DFT results

| Formula | Space group | Case | Theory | Remark | Result | experiment |
|---|---|---|---|---|---|---|
| Ta3C2 | P4/mbm | - | DFT-PBEsol | - | cell volume per atom 11.8 Å³/atom | - |
| Na2ZnSnS4 | I-42m | - | DFT-PBEsol | - | effective mass of electrons 0.25 m_0 | - |
| ZnPbAsSb | Cc | - | r2SCAN+SOC | doubtful: it includes the strain energy of another functional's geometry | ΔEf -0.06 eV/atom | - |
| Sr2CaRuO6 | I4/m | - | DFT-HSE06 | - | cell volume per atom 13.5 Å³/atom | - |
| CaCoMnGe2 | I-4m2 | +0.5% biaxial strain in the (001) plane | DFT-PBEsol | - | cell volume per atom 16.3 Å³/atom | - |
| LaAuO2 | R-3m | - | v2-sregTM | - | computed minimum direct band gap 2.633 eV | - |
| Rh2CuZn3 | Cmmm | - | optB88-vdW | - | density of electronic states g(E) within roughly 0.2 eV on either side of the Fermi level 0.188 states/eV per atom | - |
| TiAg2In4 | P4/mmm | - | PET-MAD-S 1.6 (machine-learned potential) | - | ΔEf -0.09 eV/atom | - |
| Mn2PtGe | P4/mmm | -3.6% uniaxial strain along [100], other dimensions held | DFT-r2SCAN | - | total magnetic moment per atom 1.93 μB/atom | - |
| CaLaAlGaSi2 | C2/m | - | r2SCAN+SOC | - | computed band gap 0.00 eV | - |
| niobium disulfide (NbS2) | R-3m | at 1.5 GPa | r2SCAN+D3(BJ) | without LO-TO splitting | ω_max(Γ) 407 cm^-1 | NbS2 (3-layer polytype, R3m) at ambient pressure: highest zone-centre phonon 450 cm⁻¹ (Raman spectroscopy) |
| Pd3In | Pm-3m | -0.8% uniaxial strain along [110] | mBEEF | - | cell volume per atom 15.8 Å³/atom | - |
| CaFeOS | P21 | +2.4% biaxial strain in the (100) plane, other dimensions held | PET-OMat-S+D3(BJ) (machine-learned potential) | - | maximum zone-centre phonon frequency ω_max of the modelled cell 518.4 cm^-1; total energy per atom referenced to zero strain 10.45 meV per atom; average in-plane stress (tensile positive) 3.675 GPa | - |
| dititanium carbide (Ti2C) | R-3m | - | MS2 | - | density of electronic states g(E) within roughly 0.2 eV on either side of the Fermi level 0.667 states/eV per atom; Fermi-surface average of vF 2.943 10⁵ m/s | - |
| vanadium pentafluoride (VF5) | P4/n | at 1.5 GPa | rVV10 | without LO-TO splitting | ω_max(Γ) 738 cm^-1 | - |
| InGa3BSb5 | R3m | - | DFT-r2SCAN | - | density of electronic states g(E) within roughly 0.2 eV on either side of the Fermi level 0.047 states/eV per atom | - |
| nickel germanide (NiGe) | P2_13 | - | DFT-HSE06 | doubtful: the average over energy may be far from the value at the Fermi level itself, and can even change the other way | density of electronic states g(E) within roughly 0.2 eV on either side of the Fermi level 0.230 states/eV per atom | - |
| B2NP | P-4m2 | +1.6% biaxial strain in the (001) plane | HSE06@PBE | - | computed band gap 1.30 eV | - |
| ordered InAs0.8Sb0.2 | I-4 | +3.6% shear strain between [001] and [110] | DFT-r2SCAN | - | minimum optical phonon frequency ω_min at the Γ point (imaginary modes negative) 56.55 cm^-1 | - |
| ordered TaZr0.5Ti0.5N2 | Cmmm | - | DFT-PBEsol | - | K0 320 GPa | - |
| Ba4Po3Te | Pm-3m | - | optPBE-vdW | - | ΔEf -1.72 eV/atom | - |
| Y5InN6 | P2/m | - | DFT-PBEsol | - | K0 170 GPa | - |
| RbZn2AlS4 | I-42m | - | TM | - | effective mass of electrons 0.21 m_0 | - |
| BaMg2PtSi | I4mm | - | PET-OMAD-S (machine-learned potential) | without LO-TO splitting | ω_max(Γ) 289 cm^-1 | - |